Simulation summary

We ran BEEF-vdW on BaGa3Si in I4mm, tetragonal and found that its mean density of states in a window of roughly ±0.4 eV centred on EF is 0.272 states/eV per atom.
When Ag2AlFeCl6I2 in P1, triclinic ((2,2) superlattice) is calculated with r2SCAN meta-GGA, the largest atomic spin magnetic moment is 3.829 μB.
We ran DFT (PBEsol) on MoP2 in Cmc2_1, orthorhombic and found that its mean atomic volume is 14.4 Å^3/atom.
When TaNbZn4Tl2 in P4/mmm, tetragonal ((2,2) superlattice) is calculated with PBEsol+DMFT, the largest lasting magnetic moment of any d shell in the paramagnetic regime is 0.083 μB, the max. instantaneous d moment is 1.759 μB and the quasiparticle mass enhancement 1/Z is 1.061.
When Bi2Se2ICl in P3m1, trigonal ((1,1) superlattice) is calculated with r²SCAN+D3(BJ), the mean atomic volume is 32.2 Å^3/atom.
When TmCd3 in Pm-3m is calculated with LDA+U, the mean atomic volume is 22.3 Å^3/atom. Measurements on TmCd3 (Cmcm) find a volume of 22.60 Å³/atom (diffraction).
When Fe6ScAlN in P4mm, tetragonal ((1,1) superlattice) is calculated with HSE06 hybrid DFT, the calculated energy band gap is 0.00 eV.
When SrMgCu2 in P4/mmm, tetragonal is calculated with DFT (PBEsol), the mean density of states in a window of roughly ±0.4 eV centred on EF is 0.449 states/eV per atom.
We ran SevenNet-l3i5 (machine-learned potential) on TiGaRuIr in P3m1, trigonal ((3,3) superlattice) and found that its mean atomic volume is 14.5 Å^3/atom.
We ran DFT (PBEsol) on CaRu2SiGe in I4mm, tetragonal and found that its enthalpy of formation is -0.62 eV atom⁻¹.
When MgAuB4 in P6/mmm, hexagonal ((2,2) superlattice) is calculated with AM05, the mean atomic volume is 10.1 Å^3/atom.
When GdScCu4 in Pmna, orthorhombic ((2,2) superlattice) is calculated with r2SCAN meta-GGA, the enthalpy of formation is -0.20 eV atom⁻¹.
When MgCdCo2Ni2In2 in P-4m2, tetragonal ((1,1) superlattice) is calculated with PBEsol+SOC, the net magnetization is 0.11 μB/atom.
We ran GLLB-SC on Sr3MgSe4 in P4/mmm, tetragonal and found that its me* is 0.26 mₑ.
When CuIn2AsS2 in I-4m2, tetragonal is calculated with PET-OMat-S (machine-learned potential), the mean atomic volume is 24.2 Å^3/atom.
We ran PBEsol+DMFT on CrCu2In in Fm-3m, cubic and found that its largest lasting magnetic moment of any d shell in the paramagnetic regime is 3.999 μB and its max. instantaneous d moment is 4.137 μB.
When V5Ru in Cmmm, orthorhombic is calculated with r²SCAN+SOC (remark: doubtful: it includes the strain energy of another functional's geometry), the enthalpy of formation is -0.26 eV atom⁻¹.
We ran r²SCAN+rVV10 on Ta2NiRh in P2/m, monoclinic ((4,4) superlattice) and found that its mean atomic volume is 14.8 Å^3/atom.
We ran r2SCAN meta-GGA on Sr6SnSiO2 in P4/mmm, tetragonal ((1,1) superlattice) and found that its enthalpy of formation is -1.59 eV atom⁻¹.
When Fe3Ru in P6_3/mmc, hexagonal is calculated with r2SCAN meta-GGA, the mean atomic volume is 10.8 Å^3/atom.
When BaCaPt4Bi2Sb2 in Pm, monoclinic ((1,1) superlattice) is calculated with mBEEF, the mean density of states in a window of roughly ±0.4 eV centred on EF is 0.478 states/eV per atom.
When MgCdAt4 in I-4 (1 + 1 superlattice) is calculated with PET-MAD-S 1.6 (machine-learned potential) (remark: doubtful: it relaxed to a cell whose proportions differ from the given one's by over 8%), the GH is 4.33 GPa, the VRH Young's modulus is 11.27 GPa, the maximum zone-centre phonon frequency ω_max of the modelled cell is 215.4 cm-1, the Voigt-Reuss-Hill Poisson ratio ν_VRH is 0.302, the longitudinal wave velocity of the polycrystalline aggregate is 1.579 km s⁻¹ and the transverse acoustic velocity vT in polycrystalline form is 0.841 km s⁻¹.
We ran PBEsol+D3(BJ) on B4SbAsP2 in Pm, monoclinic ((2,2) superlattice) (remark: doubtful: it includes the strain energy of another functional's geometry) and found that its enthalpy of formation is -0.06 eV atom⁻¹.
When T-YNbO4 is calculated with mBEEF, the median of the optical transition energies is 8.620 eV.